{"compound": "In2Al3As5", "space_group": "C2", "system": "+1% biaxial strain in the (001) plane", "method": "SevenNet-l3i5+D3(BJ) (machine-learned potential)", "strain energy [meV atom⁻¹]": 1.480, "average in-plane stress (tensile positive) [GPa]": 0.947}
{"compound": "Bi2InN3", "space_group": "Immm", "method": "rSCAN", "DOS within ~0.2 eV of EF [states/eV per atom]": 0.058}
{"compound": "β-zirconium chloronitride", "system": "-1.5% biaxial strain in the (0001) plane", "method": "r2SCAN+D3(BJ)", "harmonic average of the effective mass of holes over crystal directions [m0]": 0.876, "strain energy [meV atom⁻¹]": 6.531, "average in-plane stress (tensile positive) [GPa]": -3.996}
{"compound": "hexagonal gallium monoarsenide", "space_group": "P63/mmc", "system": "on the lattice of AlAs", "method": "PBE+D3(BJ)", "DOS within ~0.2 eV of EF [states/eV per atom]": 0.376, "Fermi-surface average of vF [10⁵ m/s]": 8.414}
{"compound": "orthorhombic WMo2", "space_group": "Fmmm", "system": "+1.5% biaxial strain in the (001) plane, other dimensions held", "method": "EAM (force field)", "remark": "without LO-TO splitting", "highest Γ-point phonon frequency [cm⁻¹]": 247}
{"compound": "tetragonal ordered Zr0.5Ti0.5O2", "space_group": "I-4m2", "method": "PBEsol", "me* [m0]": 0.73}
{"compound": "rhombohedral ordered AlP0.5As0.5", "space_group": "R3m", "system": "+3.6% shear strain between [0001] and [1-100]", "method": "PBEsol", "static k value": 11}
{"compound": "orthorhombic ordered W0.25Mo0.75S2", "space_group": "Imm2", "system": "-2% biaxial strain in the (010) plane", "method": "vdW-DF-C09", "calculated band gap Eg [eV]": 0.8}
{"compound": "Mg2SnSiN4", "space_group": "I-4", "method": "r2SCAN", "harmonic average of the effective mass of holes over crystal directions [m0]": 1.098, "GH [GPa]": 84.00, "VRH-averaged elastic modulus E [GPa]": 214.1, "elastic stiffness constant C11 [GPa]": 237.8, "elastic stiffness constant C12 [GPa]": 104.4}
{"compound": "B2PN", "system": "freestanding sheet, -1.6% uniaxial strain along a shortest lattice vector", "method": "PBE", "VBM depth below vacuum [eV]": 4.6}
{"compound": "Hf4Zr3Sn", "space_group": "Pmm2", "system": "-1.5% uniaxial strain along [010]", "method": "PBE", "calculated band gap Eg [eV]": 0.0}
{"compound": "orthorhombic CaSrTi2O6", "space_group": "Amm2", "system": "-3% biaxial strain in the (001) plane", "method": "r2SCAN", "longest Ti bond length in the first coordination shell [Å]": 2.056, "out-of-plane strain ε⊥ for the (001) orientation [%]": 2.389}
{"compound": "tetragonal LuNi4P2", "space_group": "P42/mnm", "system": "+0.75% biaxial strain in the (100) plane", "method": "PBEsol", "unit-cell parameter c [Å]": 3.572, "crystal density [g/cm^3]": 9.108, "average nearest-neighbor distance ⟨dNN⟩ [Å]": 2.330, "shortest Lu–neighbor distance in the first coordination shell [Å]": 2.744, "longest Lu bond length in the first coordination shell [Å]": 3.119, "out-of-plane strain ε⊥ for the (100) orientation [%]": -0.781, "experiment": "unstrained LuNi4P2 (P42/mnm): a = 7.047, c = 3.583 Å (polycrystal, powder X-ray diffraction)"}
{"compound": "rhombohedral PbSb2Te4", "space_group": "R-3m", "system": "+4.5% biaxial strain in the (0001) plane", "method": "r2SCAN+rVV10", "lattice parameter a [Å]": 4.564, "unit-cell parameter c [Å]": 40.16, "crystal density [g/cm^3]": 6.608, "average nearest-neighbor distance ⟨dNN⟩ [Å]": 3.139, "shortest Sb–neighbor distance in the first coordination shell [Å]": 3.062, "longest Sb bond length in the first coordination shell [Å]": 3.235, "experiment": "unstrained PbSb2Te4 (R-3m): a = 4.35, c = 41.712 Å (X-ray diffraction)"}
{"compound": "hexagonal ordered W0.5Mo0.5N", "space_group": "P63/mmc", "system": "+1.6% biaxial strain in the (0001) plane", "method": "PET-MAD-S 1.6 (machine-learned potential)", "strain energy [meV atom⁻¹]": 8.885, "average in-plane stress (tensile positive) [GPa]": 8.594}
{"compound": "tetragonal baria", "space_group": "P4/nmm", "method": "LDA", "me* [m0]": 0.41, "experiment": "BaO (phase not stated): electron mass = 0.59 m_e (600 K, Hall mobility)"}
{"compound": "rhombohedral ordered Si3.5Ge0.5C3", "space_group": "R3m", "system": "at 2 GPa", "method": "GFN1-xTB (tight binding)", "volume per atom [A^3/atom]": 13}
{"compound": "HfZr3O8", "space_group": "P-4m2", "system": "+0.8% biaxial strain in the (001) plane", "method": "r2SCAN", "strain energy [meV atom⁻¹]": 2.394, "average in-plane stress (tensile positive) [GPa]": 4.621}
{"compound": "SnMoSe4", "system": "sheet, +2.4% uniaxial strain in its plane, at right angles to a shortest lattice vector, other dimensions held", "method": "PBE", "average nearest-neighbor distance ⟨dNN⟩ [Å]": 2.598, "vertical distance between the top and bottom atoms [Å]": 3.354, "shortest Se–neighbor distance in the first coordination shell [Å]": 2.527, "longest Se bond length in the first coordination shell [Å]": 2.895}
{"compound": "Zr2TiSiO8", "space_group": "Cmm2", "method": "rigid-ion Morse (force field)", "remark": "without LO-TO splitting", "highest Γ-point phonon frequency [cm⁻¹]": 987}
{"compound": "monoclinic ordered Ga0.5Al0.5As", "space_group": "Pm", "method": "PBEsol", "remark": "doubtful: it relaxed to a cell whose proportions differ from the given one's by over 8%", "relative energy vs. Cm ordering [meV atom⁻¹]": 0.525}
{"compound": "Hf3GeO8", "space_group": "P-4m2", "method": "HSE06", "calculated lowest direct band-gap energy E_dir [eV]": 2.628}
{"compound": "tetragonal GeSc2S2Te2", "space_group": "I-4m2", "method": "r2SCAN", "remark": "doubtful: it includes the strain energy of another functional's geometry", "enthalpy of formation [eV atom⁻¹]": -1.1}
{"compound": "trigonal ordered In0.5Al0.5N", "space_group": "P3m1", "system": "+1% biaxial strain in the (0001) plane", "method": "PBE", "me* [m0]": 0.13}
{"compound": "WC-type tungsten mononitride", "system": "-0.75% biaxial strain in the (0001) plane", "method": "LDA", "remark": "without LO-TO splitting", "highest Γ-point phonon frequency [cm⁻¹]": 513}
{"compound": "orthorhombic Co3NiSi8", "space_group": "Pmmm", "system": "+4.5% uniaxial strain along [100], other dimensions held", "method": "PBE", "remark": "doubtful", "strain energy [meV atom⁻¹]": 21.77}
{"compound": "rhombohedral Pb2HfZrO6", "space_group": "R3m", "system": "+2.4% biaxial strain in the (11-20) plane", "method": "PBE", "remark": "doubtful", "harmonic average of the effective mass of holes over crystal directions [m0]": 1.094}
{"compound": "tetragonal LaYAl2O6", "space_group": "I-42m", "method": "rSCAN", "me* [m0]": 0.64}
{"compound": "15R-zinc(II) sulfide", "method": "PBEsol", "energy relative to the P3m1 phase [meV atom⁻¹]": 0.02}
{"compound": "Si4GeSn3", "space_group": "P2", "method": "PET-MAD-S 1.6 (machine-learned potential)", "Debye temperature from elastic constants [K]": 316.2}
{"compound": "trigonal ZrMoN2", "space_group": "P-3m1", "system": "P-3m1 order with 62% unlike pairs", "method": "SevenNet-l3i5 (machine-learned potential)", "enthalpy of formation [eV atom⁻¹]": -0.8}
{"compound": "Ca12GdAl14", "space_group": "C2/m", "method": "PBE+U", "net spin moment [μB/atom]": 0.3}